Calculated properties

[DFT (PBE)] Na2AgSb (#63): theoretical least direct gap = 0.67 eV
[HSEsol] Mg2GeSe4 (#82): theoretical least direct gap = 2.59 eV, density = 4.07 g/cm³, energy above competing phases = 72 meV/atom; vs expt.: Mg2GeSe4 (orthorhombic, Pnma): band gap = 2.02 eV (single crystal)
[hybrid DFT (HSE06)] cubic ZnTe: theoretical least direct gap = 2.23 eV; vs expt.: band gap = 2.3 eV (bulk)
[hybrid DFT (HSE06)] Li2SnSe3 (#9): theoretical least direct gap = 2.20 eV
[r²SCAN0] ordered Cs0.5Na0.25Li0.25F (#38): theoretical least direct gap = 9.09 eV, density = 4.10 g/cm³, energy above competing phases = 65 meV/atom
[hybrid DFT (HSE06)] RbNa2BN2 (#139): theoretical least direct gap = 3.69 eV
[DFT (r2SCAN)] KClO3 (#62): theoretical least direct gap = 6.10 eV; vs expt.: KClO3 (P21/m): band gap = 8.0 eV (reflection and photoemission yield spectra)
[hybrid DFT (HSE06)] KAgAu2Se2 (#12): theoretical least direct gap = 2.16 eV, density = 6.27 g/cm³, energy above competing phases = 12 meV/atom